{"formula": "Ge1 N2 Sn1", "sg": "Ima2", "case": "(001) in-plane biaxial strain of -2.25%", "xc": "PET-OMAD-S (machine-learned potential)", "volume per atom [A^3/atom]": 13.4}
{"formula": "Nb1 O12 Ti5", "sg": "C2/m", "xc": "GFN1-xTB (tight binding)", "volume per atom [A^3/atom]": 9.4}
{"formula": "Al1 Bi2 O6 Ru1", "sg": "Fm-3m", "case": "P = 8 GPa", "xc": "DFT-PBEsol", "volume per atom [A^3/atom]": 11.0}
{"formula": "Ge1 N2 O1 Si1", "sg": "Cm", "xc": "SevenNet-0+D3(BJ) (machine-learned potential)", "volume per atom [A^3/atom]": 12.8}
{"formula": "GaAl3Sb4", "sg": "Pmm2", "case": "at 4 GPa", "xc": "DFT (LDA)", "volume per atom [A^3/atom]": 21.8}
{"formula": "B1 Ga1 N2", "sg": "P-6m2", "xc": "DFT (LDA)", "volume per atom [A^3/atom]": 11.3}
{"formula": "GaAlAsSb", "sg": "R3m", "xc": "DFT (LDA)", "volume per atom [A^3/atom]": 25.2}
{"formula": "Co2Al13Cd", "sg": "Amm2", "case": "+0.5% biaxial strain in the (001) plane", "xc": "DFT-PBE", "volume per atom [A^3/atom]": 16.6}
{"formula": "InGaPAs", "sg": "P3m1", "case": "-2.4% biaxial strain in the (0001) plane", "xc": "DFT (r2SCAN)", "volume per atom [A^3/atom]": 23.3}
{"formula": "Si4 Ti1 W1 Zr2", "sg": "Pm", "xc": "DFT (r2SCAN)", "volume per atom [A^3/atom]": 15.9}
{"formula": "O9 Pb3 Sn1 Zr2", "sg": "P4/mmm", "case": "P = 4 GPa", "xc": "DFT-PBE", "volume per atom [A^3/atom]": 14.1}
{"formula": "TaNbW2", "sg": "C2/m", "case": "C2/m order with 67% unlike pairs", "xc": "PET-OMat-S (machine-learned potential)", "volume per atom [A^3/atom]": 17.1}
{"formula": "Al1 B1 N1 P1", "sg": "P-6m2", "case": "+3% uniaxial deformation along [11-20]", "xc": "RPBE+D3", "volume per atom [A^3/atom]": 14.8}
{"formula": "Ag3 Sb1", "sg": "P63/mmc", "xc": "PBE+D3(BJ)", "volume per atom [A^3/atom]": 20.7, "measured": "Ag3 Sb1 (Pmm2): volume 18.69 Å³/atom (diffraction)"}
{"formula": "F2 Hf1 O2 Sr1", "sg": "R3m", "xc": "DFT-PBE", "volume per atom [A^3/atom]": 13.6}
{"formula": "N2 Nb1 Zr1", "sg": "P4/mmm", "xc": "DFT (r2SCAN)", "volume per atom [A^3/atom]": 11.4}